| compound | symmetry | case | functional | calculated smallest direct gap [eV] | expt. |
|---|---|---|---|---|---|
| rock-salt CaSe | - | uniaxial [110] strain of +1.5% | HSE06 | 3.964 | unstrained CaSe (NaCl type, Fm-3m): smallest direct gap 4.9 eV (single crystal, 2 K, direct gap at X point) |
| Cs2SnI6 | Fm-3m, cubic | - | PBE | 0.261 | - |
| ScTlSe2 | R-3m, rhombohedral | - | RPBE | 1.294 | - |
| MoSeTe | P6_3mc, hexagonal | - | LDA | 1.291 | - |
| LiBiI4 | Imma, orthorhombic | (001) biaxial strain, ε = -0.5% | PBE | 1.760 | - |
| CdS | P6_3/mmc, hexagonal | under biaxial strain of +3% in the (11-20) plane, other dimensions fixed | HSE06@PBE | 1.000 | unstrained CdS (P63mc): band gap 2.4 eV (295 K) |
| GeSiO4 | P6_3mc, hexagonal | pressurized to 10 GPa | PBE | 4.701 | - |
| W4Se7Te | P3m1 | -1.2% biaxial strain in the (0001) plane | revPBE | 1.286 | - |
| beta-Na3PS4 | - | +4.5% uniaxial deformation along [111], cell otherwise fixed | HSE06@PBE | 3.356 | unstrained Na3PS4 (P-421c): band gap 4.05 eV (powder, UV-vis diffuse reflectance) |
| Si3GeO8 | P1, triclinic | - | PBE0@PBE | 7.803 | - |
| CuInSn2P4 | I-4, tetragonal | uniaxial [001] strain of +2.4% | HSE06+D3(BJ) | 0.935 | - |
| BaCaOSe | P4/mmm, tetragonal | pressurized to 4.5 GPa | GW (G₀W₀@PBE) | 2.687 | - |
| GeBi3GaSe7 | P3m1, trigonal | - | LDA | 0.445 | - |
| Sc3AlGaN5 | Imm2 | +1.5% biaxial strain in the (010) plane | HSE06 | 2.194 | - |
| CdZn2SSe2 | Cm, monoclinic | uniaxial [100] strain of -0.5% | HSE06@PBE | 1.889 | - |
| NbNO | I41md | -1.5% biaxial strain in the (001) plane | HSE06@PBE | 2.875 | NbNO (P21/c): optical gap 2.1 eV (at an unstated temperature, on a film) |